PET-OMat-S (machine-learned potential) predicts that La8Sb2Te4SeS [C2/m] has an atomic volume of 33 Å3/atom.

r2SCAN+rVV10 predicts that Hf$_2$SnSe$_6$ [C2/m, monoclinic] has an atomic volume of 26 Å3/atom.

r2SCAN-L gives Pd$_5$In$_2$ [Cccm, orthorhombic] an average DOS within approximately ±0.4 eV of the Fermi level of 0.361 states/eV per atom.

PET-OMAD-S (machine-learned potential) gives Ta$_2$Nb$_2$CN [P3m1, trigonal] an elastic tensor component C$_{44}$ of 60.01 GPa, a Poisson's ratio (Voigt–Reuss–Hill average) of 0.337, a longitudinal acoustic velocity (polycrystalline average) of 5.352 km/s, a polycrystalline shear wave velocity of 2.653 km/s and a θ$_D$^el of 372.6 K.

MS1 predicts that NbNO$_5$ [P4/nmm, tetragonal] has an electron effective mass m* of 0.92 mₑ.

r²SCAN predicts that CaZnSi [P63/mmc] (-2.25% biaxial strain in the (0001) plane) has an average DOS within approximately ±0.2 eV of the Fermi level of 0.263 states/eV per atom, an E$_{strained}$ − E$_{unstrained}$ of 12.29 meV per atom and a direction-averaged in-plane stress σ$_{ip}$ (positive for tension) of -4.019 GPa.

Experimentally, Fe0.75Pt0.25 (Pm-3m) has a saturation moment per atom of 2.15 μB. DFT-LDA gives Fe$_3$Pt [Pm$\bar{3}$n, cubic] (parallel spin configuration) a magnetic moment of 2.0 μ_B/atom.

GGA-PBEsol gives AlCrRh$_4$Ga$_2$ [P4/mmm, tetragonal] (at 12 gigapascals) an average DOS within approximately ±0.4 eV of the Fermi level of 0.531 states/eV per atom and a max. atomic spin moment m$_s$ of 2.615 Bohr magnetons.

HSE gives Mo$_2$GaC [R$\bar{3}$m, rhombohedral] an average DOS within approximately ±0.2 eV of the Fermi level of 0.777 states/eV per atom and a mean Fermi velocity ⟨v$_F$⟩ of 4.504 10⁵ m/s.

HSE gives InGeP [P3m1, trigonal] (-1.5% biaxial strain parallel to (0001)) a calculated electronic band gap of 0.9 eV.

GLLB-SC predicts that Tl$_2$ZnF$_4$ [I4/mmm, tetragonal] (-1% biaxial strain parallel to (001)) has a calculated electronic band gap of 6.4 eV.

TPSS gives TiGe$_2$O$_6$ [P$\bar{3}$1m, trigonal] (lattice parameters set to ZrGe$_2$O$_6$ values) (remark: doubtful) a hole eff. mass (directional harmonic avg.) of 1.462 mₑ.

rev-vdW-DF2 gives Zr$_3$S$_2$Se$_2$Te$_2$ [P$\bar{3}$m1, trigonal] (P$\bar{3}$m1 configuration, 17% heteroatomic pairs) a calculated electronic band gap of 0.0 eV.

r²SCAN gives CdCoF5 [Immm] (no spin) an atomic volume of 13 Å3/atom.

DFT-LDA predicts that MoCrGaC [P-3m1] (remark: doubtful: it includes the strain energy of another functional's geometry) has a formation energy of -0.2 eV atom⁻¹.

r²SCAN gives BaCa$_2$Sn [Cmcm, orthorhombic] (-0.8% biaxial strain parallel to (001)) an average DOS within approximately ±0.2 eV of the Fermi level of 0.372 states/eV per atom, an E$_{strained}$ − E$_{unstrained}$ of 0.617 meV per atom and a direction-averaged in-plane stress σ$_{ip}$ (positive for tension) of -0.302 GPa.

PET-OMat-S (machine-learned potential) predicts that Ag2Zn3Ga3 [R32] has a formation energy of 0.0 eV atom⁻¹.

r²SCAN predicts that TiMoIr2Co4 [Cmmm] (remark: doubtful: it includes the strain energy of another functional's geometry) has a formation energy of -0.2 eV atom⁻¹.

GGA-PBEsol predicts that ordered W$_{0.625}$Mo$_{0.375}$ [P4/mmm, tetragonal] (remark: doubtful) has an average DOS within approximately ±0.2 eV of the Fermi level of 0.456 states/eV per atom.

GGA-PBEsol predicts that Fe$_2$Co$_3$ [P3m1, trigonal] has an atomic volume of 11 Å3/atom.

WC predicts that MnFe5PtNi [Amm2] has a magnetic moment of 2.1 μ_B/atom.

In the lab, unstrained Co3Sn2S2 (rhombohedral, R-3m) shows c = 13.139 Å (110 K) and a density of 7.25 g/cm³ (298 K, calculated from X-ray cell). GGA-PBEsol gives shandite Co$_3$Sn$_2$S$_2$ (-1.5% biaxial strain parallel to (10$\bar{1}$0)) a c-axis length of 12.78 Å, a mass per unit volume of 7.714 g/cm3, an average nearest-neighbor distance ⟨d$_{NN}$⟩ of 2.265 Å, a shortest Sn–neighbor distance in the first coordination shell of 2.605 Å, a d$_{max}$ from Sn to its first coordination shell of 2.777 Å and a (10$\bar{1}$0) out-of-plane strain of 1.213 %.

CHGNet 0.3.0 (machine-learned potential) predicts that NiAg$_2$CuO$_4$ [P2/m, monoclinic] (+0.5% biaxial strain parallel to (001)) has an E$_{strained}$ − E$_{unstrained}$ of 0.304 meV per atom and a direction-averaged in-plane stress σ$_{ip}$ (positive for tension) of 0.824 GPa.

DFT-LDA predicts that NbSn$_2$S$_6$ [C2/m, monoclinic] (remark: doubtful: it includes the strain energy of another functional's geometry) has a formation energy of -0.7 eV atom⁻¹.

evGW0@r2SCAN gives Zr$_2$N$_2$O [I4/mmm, tetragonal] (+2% biaxial strain parallel to (100)) a calculated electronic band gap of 3.1 eV.

HSE gives In3Al2P3As2 [R3m] (at 2 GPa) a calculated minimum direct energy gap of 1.621 eV.

GGA-PBEsol gives In$_5$C$_3$N [P6$_3$mc, hexagonal] (+0.75% biaxial strain parallel to (10$\bar{1}$0)) an atomic volume of 17 Å3/atom.

SevenNet-l3i5 (machine-learned potential) predicts that Hf$_2$VCr$_2$N$_5$ [R3m, rhombohedral] has a softest optical mode frequency at q = 0 (negative if unstable) of 53.49 cm⁻¹.

DFT-LDA gives Ni5GaP [P4/mmm] (+1% biaxial strain in the (100) plane) an average DOS within approximately ±0.2 eV of the Fermi level of 0.174 states/eV per atom, an E$_{strained}$ − E$_{unstrained}$ of 2.266 meV per atom and a direction-averaged in-plane stress σ$_{ip}$ (positive for tension) of 3.229 GPa.

DFT-LDA predicts that Pr$_2$ZrO$_2$ [I4/mmm, tetragonal] (remark: doubtful: the cells may be in different spin or electronic states, so their differences needn't come from the stated change) has a magnetic moment of 1.0 μ_B/atom.

GGA-PBEsol gives CsK$_2$Au$_3$Sb$_2$ [R$\bar{3}$m, rhombohedral] a formation energy of -0.4 eV atom⁻¹.

optPBE-vdW predicts that Ca$_2$Au$_5$Al$_2$ [P4/mmm, tetragonal] (remark: doubtful) has an average DOS within approximately ±0.2 eV of the Fermi level of 0.442 states/eV per atom.